magnesium aluminate spinel (space group Fd-3m, #227), (001) plane strained biaxially by -0.5%
functional: DFT (PBEsol)
strain energy: 0.437 meV atom⁻¹
average in-plane stress (tensile positive): -1.247 GPa

GaTe (space group P63mc)
functional: PBE+D3(BJ)
crystal density: 5.471 g/cm^3
average nearest-neighbor distance: 2.560 Å
cell length a: 4.082 Å
lattice parameter c: 33.21 Å
average Te-site bond length (3 nearest neighbors): 2.679 Å
lab value: GaTe (monoclinic, C2/m): density = 5.44 g/cm³

WZrNbN3 (space group I4mm, #107)
functional: MACE-MPA-0 (machine-learned potential)
G_VRH: 106.5 GPa
polycrystalline Young's modulus (Hill): 289.0 GPa
C11: 513.6 GPa
C12: 324.2 GPa
C13: 224.9 GPa
C33: 466.4 GPa

Fe2MoB4 (space group Immm, #71), uniaxial strain ∥ [001]: -1.5%
functional: DFT (PBEsol)
volume: 8.0 A^3/atom
lab value: unstrained Fe2MoB4 (Immm): volume = 8.47 Å³/atom (diffraction)

TaSi2C3 (space group P3m1, #156), (0001) plane strained biaxially by -1%
functional: DFT (LDA)
average DOS within approximately ±0.2 eV of the Fermi level: 0.438 states/eV per atom

ScAlO3 (scandium aluminate) (space group C2/m, #12), uniaxial strain ∥ [010]: -3%
functional: RPBE
calculated energy gap: 3.84 eV

Pd3CoB2 (space group Fmm2, #42)
functional: DFT (PBE)
average DOS within approximately ±0.2 eV of the Fermi level: 0.629 states/eV per atom
DOS spin polarization near EF: -32.74 %
largest atomic spin magnetic moment: 1.297 μ_B

Zr3MoSi4 (space group Pm)
functional: DFT (PBE)
volume: 16.8 A^3/atom